First-principles data

Within DFT (LDA), monoclinic ScGaInN3 (No. 4) is found to have a heat of formation of -1.0 eV per atom.
PtMn (P4/mmm) was studied in DFT (LDA) (remark: not the ground state; doubtful: it includes the strain energy of another functional's geometry), where its heat of formation equals 0.0 eV per atom.
monoclinic SnSSe (No. 11) was studied in PBE+D3(BJ), where its heat of formation equals -0.5 eV per atom.
A free-standing 2D crystal of rhombohedral ScSbSe2Te (No. 160) (thickness 1 layer) was studied in DFT (LDA), where its heat of formation equals -0.8 eV per atom.
monoclinic MoSeTe (No. 6) was studied in DFT (LDA) (remark: doubtful: it includes the strain energy of another functional's geometry), where its heat of formation equals -0.4 eV per atom.
rhombohedral PbRb4Cl6 (No. 167) was studied in DFT-PBE, where its heat of formation equals -1.8 eV per atom.
rhombohedral ordered Al1.5In0.5O3 (No. 146) was studied in DFT-r2SCAN (remark: doubtful: it includes the strain energy of another functional's geometry), where its heat of formation equals -2.9 eV per atom.
Within LAK, a free-standing 2D crystal of rhombohedral SnSb2Te4 (No. 166) (thickness 1 layer) (remark: doubtful: it includes the strain energy of another functional's geometry) is found to have a heat of formation of -0.1 eV per atom.
Within DFT-PBE, orthorhombic PtTiSi2 (No. 31) (remark: doubtful: it includes the strain energy of another functional's geometry) is found to have a heat of formation of -0.6 eV per atom.
monoclinic ordered NaAgSb2Se3.5S0.5 (No. 8) was studied in PW91 (remark: doubtful: it includes the strain energy of another functional's geometry), where its heat of formation equals -0.4 eV per atom.
orthorhombic ordered Hf0.5Zr0.5SnO4 (No. 16) was studied in DFT (LDA) (remark: doubtful: it includes the strain energy of another functional's geometry), where its heat of formation equals -2.9 eV per atom.
monoclinic TaYO4 (No. 14) was studied in MACE-MPA-0 (machine-learned potential), where its heat of formation equals -3.4 eV per atom. Experimentally, TaYO4 (M' monoclinic, P2/c) has a formation enthalpy of -2067 kJ/mol, or -3.571 eV/atom (powder, 298 K, oxide melt solution calorimetry with literature oxide enthalpies).
rhombohedral In2Cs2Br3F3 (No. 160) was studied in DFT (LDA), where its heat of formation equals -2.1 eV per atom.
orthorhombic Ru3TiO8 (No. 71) was studied in DFT-r2SCAN (remark: doubtful: it includes the strain energy of another functional's geometry), where its heat of formation equals -1.7 eV per atom.
Within DFT (LDA), hexagonal NbSi2 (remark: doubtful: it includes the strain energy of another functional's geometry) is found to have a heat of formation of -0.6 eV per atom. In the lab, NbSi2 (P6222) shows a formation enthalpy of -161.1 kJ/mol, or -0.5566 eV/atom (powder, 298 K, direct synthesis calorimetry).
Within DFT-PBE, defect pyrochlore W2CsO6 (remark: doubtful: it includes the strain energy of another functional's geometry) is found to have a heat of formation of -2.2 eV per atom.